With SCAN, we obtain for ZrGe3O8 in Pmmm a computed smallest valence-to-conduction band gap at the same k-point of 1.400 eV.
Calculations on Sr2H2ClBr in P4mm (under +2.25% shear between [110] and [001]) with DFT-HSE06 yield a computed smallest valence-to-conduction band gap at the same k-point of 4.972 eV.
Calculations on ordered Mg0.25Zn0.75O in P3m1 (+3% [0001] uniaxial strain) with GW (G0W0@PBEsol) yield a computed smallest valence-to-conduction band gap at the same k-point of 2.417 eV. Experiment gives Mg0.25Zn0.75O (alloy, wurtzite, P63mc) a band gap of 3.8 eV (film, 300 K, optical absorption).
With vdW-DF-C09, we obtain for sodium lithium niobium oxide (NaLiNb2O6) in R3 (pressure: 4 GPa) a computed smallest valence-to-conduction band gap at the same k-point of 3.059 eV.
Calculations on TlGeBrI2 in Cm with GW (G0W0@PBE) yield a computed smallest valence-to-conduction band gap at the same k-point of 1.278 eV.
With mBJ, we obtain for chalcopyrite AlCuS2 a computed smallest valence-to-conduction band gap at the same k-point of 2.530 eV. Experiment gives AlCuS2 (I-42d) a band gap of 3.4 eV.
Calculations on Cd6STe5 in P-4m2 with DFT-PBEsol yield a computed smallest valence-to-conduction band gap at the same k-point of 0.540 eV.
Calculations on potassium sodium arsenide (K2NaAs) in P63/mmc with DFT (LDA) yield a computed smallest valence-to-conduction band gap at the same k-point of 0.279 eV.
With HSE03, we obtain for lithium strontium tantalum oxide (Li2SrTa2O7) in I4/mmm (-1.2% equibiaxial strain in (001)) a computed smallest valence-to-conduction band gap at the same k-point of 3.930 eV. As measured, Li2SrTa2O7 (Cmcm) has an optical gap of 3.9 eV (roughly, at an unstated temperature, by diffuse reflectance, on a powder).
Calculations on ordered Sn0.5Ge0.5O2 in I41md with PBE0 yield a computed smallest valence-to-conduction band gap at the same k-point of 3.595 eV.
Calculations on trigonal Se with LAK yield a computed smallest valence-to-conduction band gap at the same k-point of 0.959 eV. In experiments on it, the smallest direct gap is 1.95 eV (at an unstated temperature).
Calculations on lithium arsenide (Li3As) in P63/mmc (in the Li3Sb lattice) with HSE06@PBE yield a computed smallest valence-to-conduction band gap at the same k-point of 1.708 eV.
Calculations on MgGeN2 in R-3m (+1.6% uniaxial strain along [0001], other dimensions held) with HSEsol yield a computed smallest valence-to-conduction band gap at the same k-point of 3.750 eV. As measured, MgGeN2 (Pna21) has a band gap of 4.28 eV (film, optical transmittance).
With PBE0, we obtain for GaIn6SbAs6 in R3m (pressure: 1.5 GPa) a computed smallest valence-to-conduction band gap at the same k-point of 0.778 eV.
Calculations on 4H diamond (C) in P63/mmc with HSE06@PBE yield a computed smallest valence-to-conduction band gap at the same k-point of 6.615 eV. In experiments on C (diamond, Fd-3m), the smallest direct gap is 7.4 eV (300 K).
Calculations on lanthanum gallium indium oxide (La2GaInO6) in R-3 with DFT-PBE yield a computed smallest valence-to-conduction band gap at the same k-point of 3.207 eV.
With HSE06@PBE, we obtain for AgO4I in I-42m (+2.4% (001) biaxial strain, out-of-plane dimension fixed) a computed smallest valence-to-conduction band gap at the same k-point of 2.598 eV.
Calculations on a two-dimensional structure of ordered MoS1.5Se0.5 (biaxial in-plane strain ε = +1%) with DFT-HSE06 yield a computed smallest valence-to-conduction band gap at the same k-point of 2.026 eV.
Calculations on scandium tantalum oxide (ScTaO4) in P-4m2 (pressure: 6 GPa) with mBJ yield a computed smallest valence-to-conduction band gap at the same k-point of 4.458 eV.
With HSE06@PBE, we obtain for In2Al2BAs5 in Cm (-3% biaxial strain in the (001) plane, other dimensions held) a computed smallest valence-to-conduction band gap at the same k-point of 1.106 eV.
With GW (G0W0@PBE), we obtain for YAlO3 in Imma (+1.5% uniaxial strain along [001]) a computed smallest valence-to-conduction band gap at the same k-point of 6.230 eV.
Calculations on antifluorite K2O with PBE0@PBE yield a computed smallest valence-to-conduction band gap at the same k-point of 4.570 eV.
With GLLB-SC, we obtain for titanium oxide (TiO2) in P42/nmc a computed smallest valence-to-conduction band gap at the same k-point of 4.563 eV. Experiment gives TiO2 (anatase, I41/amd) a smallest direct gap of 3.5 eV.
With DFT-r2SCAN, we obtain for Zn4KSbO3 in P-6m2 a computed smallest valence-to-conduction band gap at the same k-point of 0.338 eV.
With HSE06@PBE, we obtain for ordered Ga0.5Al0.5N in P3m1 a computed smallest valence-to-conduction band gap at the same k-point of 3.749 eV.
With DFT-PBE, we obtain for Pb3STe2 in I4/mmm a computed smallest valence-to-conduction band gap at the same k-point of 0.204 eV.
Calculations on HfSSe in P3m1 (-0.5% biaxial strain in the (0001) plane) with B3PW91 yield a computed smallest valence-to-conduction band gap at the same k-point of 2.792 eV.
With HSE06@PBE, we obtain for potassium tantalum niobium oxide (K2TaNbO6) in P4/mmm (pressure: 10 GPa) a computed smallest valence-to-conduction band gap at the same k-point of 3.933 eV.
With r2SCAN+D4, we obtain for BiOBr in Pnma a computed smallest valence-to-conduction band gap at the same k-point of 3.307 eV. As measured, BiOBr (P4/nmm) has a smallest direct gap of 3.0 eV (293 K, optical absorption).
With DFT-PBEsol, we obtain for ordered Sn0.5Si0.5O2 in P21/c (+2.4% (001) biaxial strain, out-of-plane dimension fixed) a computed smallest valence-to-conduction band gap at the same k-point of 1.601 eV.
Calculations on ordered Ge0.75Si0.25O2 in Cmmm (+1.5% (100) biaxial strain, out-of-plane dimension fixed) with AM05 yield a computed smallest valence-to-conduction band gap at the same k-point of 1.215 eV.
With B3LYP, we obtain for lead hafnium zirconium selenide (Pb3HfZr2Se9) in P3m1 (pressure: 2 GPa) a computed smallest valence-to-conduction band gap at the same k-point of 1.445 eV.